{"formula": "Rh8Ru", "sg": "I4/mmm", "xc": "PBEsol", "formation energy from the elements [eV/atom]": 0.00}
{"formula": "WZrSrO6", "sg": "P312", "xc": "PBEsol", "formation energy from the elements [eV/atom]": -2.90}
{"formula": "nickel(III) sulfide", "sg": "R-3", "xc": "PBEsol", "formation energy from the elements [eV/atom]": -0.39}
{"formula": "ordered SrHgIn0.5Ga2.5", "sg": "C2", "xc": "r2SCAN+SOC", "formation energy from the elements [eV/atom]": -0.46}
{"formula": "ZrPt5Co2", "sg": "I4/mmm", "xc": "SevenNet-l3i5 (machine-learned potential)", "formation energy from the elements [eV/atom]": -0.51}
{"formula": "In2ZnCa2", "sg": "C2/m", "xc": "HSE06", "formation energy from the elements [eV/atom]": -0.41}
{"formula": "AgAuTa2", "sg": "Pmma", "xc": "PBEsol", "formation energy from the elements [eV/atom]": 0.07}
{"formula": "Ni5Fe", "sg": "P-62m", "xc": "r2SCAN", "remark": "doubtful: it includes the strain energy of another functional's geometry", "formation energy from the elements [eV/atom]": -0.04}
{"formula": "ordered Mg5N2Se0.5S1.5", "sg": "P1", "xc": "r2SCAN", "formation energy from the elements [eV/atom]": -1.10}
{"formula": "ordered SnHgSe1.5Te0.5", "sg": "R3m", "xc": "OFR2", "remark": "doubtful: it includes the strain energy of another functional's geometry", "formation energy from the elements [eV/atom]": -0.19}
{"formula": "AgLa4Se7", "sg": "C2/m", "xc": "PBEsol", "formation energy from the elements [eV/atom]": -1.62}
{"formula": "Sn2YNaO6", "sg": "P4/mmm", "xc": "r2SCAN+rVV10", "formation energy from the elements [eV/atom]": -2.36}
{"formula": "Ni3Pt4Cr", "sg": "I4/mmm", "xc": "TM", "remark": "doubtful: it includes the strain energy of another functional's geometry", "formation energy from the elements [eV/atom]": -0.15}
{"formula": "Cu4ZrIn", "sg": "F-43m", "xc": "BLYP", "formation energy from the elements [eV/atom]": -0.07}
{"formula": "Ni2Co3Cu", "sg": "Amm2", "xc": "HSE06", "remark": "doubtful: it includes the strain energy of another functional's geometry", "formation energy from the elements [eV/atom]": 0.01}
{"formula": "1T-titanium disulfide", "sg": "P-3m1", "xc": "r2SCAN+D3(BJ)", "formation energy from the elements [eV/atom]": -1.58, "measured": "formation enthalpy -407 kJ/mol (powder, thermochemical tables of Kubaschewski et al.)"}
{"formula": "Sc3Ag3MnSe8", "sg": "R-3m", "xc": "r2SCAN", "formation energy from the elements [eV/atom]": -1.11}
{"formula": "In2Ti5", "sg": "C2/m", "xc": "PBEsol", "formation energy from the elements [eV/atom]": -0.17}
{"formula": "CuGeF6", "sg": "P-1", "xc": "PBEsol", "formation energy from the elements [eV/atom]": -2.08}
{"formula": "Ta2CoNiSi2", "sg": "R-3m", "xc": "r2SCAN+rVV10", "formation energy from the elements [eV/atom]": -0.06}
{"formula": "ordered ZrIn0.5Al0.375Ga0.125", "sg": "I4/mmm", "xc": "vdW-DF2", "remark": "doubtful: it includes the strain energy of another functional's geometry", "formation energy from the elements [eV/atom]": -0.23}
{"formula": "AlNi5Fe", "sg": "P4/mmm", "xc": "LDA", "remark": "not the ground state; doubtful: it includes the strain energy of another functional's geometry", "formation energy from the elements [eV/atom]": 0.00}
{"formula": "In2BiScO6", "sg": "P-6m2", "xc": "PBEsol", "formation energy from the elements [eV/atom]": -1.94}
{"formula": "CdSnAsP", "sg": "P1", "xc": "SG4", "remark": "doubtful: it includes the strain energy of another functional's geometry", "formation energy from the elements [eV/atom]": -0.03}